DFT results

- ScGaAl3N5 (Imm2): PET-OMat-S (machine-learned potential) (remark: without LO-TO splitting) highest-frequency Γ mode without LO–TO splitting 780 cm⁻¹
- Ta2WIr (Fm-3m): SevenNet-0 (machine-learned potential) (remark: without LO-TO splitting) highest-frequency Γ mode without LO–TO splitting 96 cm⁻¹
- alpha-ThSi2-type lanthanum disilicide: DFT-LDA lowest optical phonon frequency at Γ (imaginary shown as negative) 112.0 cm⁻¹
- Sc2N (I4_1/amd): DFT (PBEsol) mean atomic volume 16 Å3/atom
- Ta6NiPt (Pm-3): PBEsol+DMFT largest screened d-shell local moment in the paramagnetic phase 0.083 μB, maximum short-time (τ = 0) d-shell moment 1.088 μB, effective mass enhancement 1.050
- K2CuF2Br2 (C2/m): r2SCAN+rVV10 net magnetic moment μ 0.1 μB/atom
- Fr2Au2SeS (Amm2): PET-MAD-S 1.6 (machine-learned potential) (remark: doubtful: it relaxed to a cell whose proportions differ from the given one's by over 8%) mean atomic volume 37 Å3/atom
- cubic cadmium(II) telluride: PET-OMat-S (machine-learned potential) mean phonon thermal conductivity κ_ph at a temperature of 300 K 5.876 W/(m K), average lattice thermal conductivity of the isotopically pure crystal at 300 K 5.983 W/(m K); vs expt.: thermal conductivity 7.5 W/(m K) (300 K)
- Mg2CdO3 (Immm): AM05 (remark: doubtful: it includes the strain energy of another functional's geometry) E_f -2.0 eV/atom
- V4Co4SiGe3 (P-43m): HSE06 hybrid DFT lowest optical phonon frequency at Γ (imaginary shown as negative) 151.2 cm⁻¹
- Zr3Ga5 (Pmmm): PET-MAD-S 1.6 (machine-learned potential) mean atomic volume 18 Å3/atom
- Na4AuHCl2 (P2/m): MACE-MPA-0 (machine-learned potential) shear modulus (VRH average) 9.99 GPa, Hill-averaged Young's modulus 25.94 GPa, Poisson's ratio (Voigt–Reuss–Hill average) 0.298, longitudinal sound velocity v_l (polycrystalline) 3.242 km/s, polycrystalline transverse sound velocity 1.738 km/s, Debye temperature derived from elastic moduli 204.2 K
- CaZnO2 (P3_121): HISS mean atomic volume 14 Å3/atom
- LaAgZn2 (F-43m): r2SCAN meta-GGA electronic density of states near the Fermi level (within about 0.2 eV) 0.426 states/eV per atom, ⟨v_F⟩ 5.136 10⁵ m/s, free-carrier plasma energy averaged over all directions 3.799 eV, direction-averaged ρλ 19.61 10⁻¹⁶ Ω m²
- Sb2SSe2 (Pnnm): DFT (PBEsol) Debye temperature derived from elastic moduli 222.3 K
- Ti2AlAg (P4/mmm): HSE06 hybrid DFT mean atomic volume 16 Å3/atom
- Mg4ZnSe5 (R3m): mBEEF calculated E_gap 2.8 eV
- Na2CaSiSe4 (I-42m): r2SCAN meta-GGA mean atomic volume 24 Å3/atom
- BeCN2 (I-4m2), +1.5% biaxial strain in the (001) plane: TM ΔE vs. the undeformed cell 2.934 meV per atom, half-trace of the in-plane stress tensor (compression negative) 2.895 GPa
- ZrMo2SiC4 (P3m1): optB86b-vdW E_f 0.1 eV/atom
- InGa4P5 (I-4): DFT (PBEsol) mean atomic volume 21 Å3/atom
- Ta3Sb2 (R-3m): OFR2 electronic density of states near the Fermi level (within about 0.2 eV) 0.591 states/eV per atom
- hexagonal lanthanum sesquioxide (P-3m1): PET-MAD-S 1.6 (machine-learned potential) mean atomic volume 16 Å3/atom; vs expt.: La2O3 (Ia-3): volume 18.62 Å³/atom (diffraction)
- zinc blende mercury(II) telluride, +1% [111] uniaxial strain: DFT (PBEsol) calculated E_gap 0.0 eV; vs expt.: unstrained HgTe (zincblende, F-43m): band gap 0.0 eV (298 K, zero-gap, direct)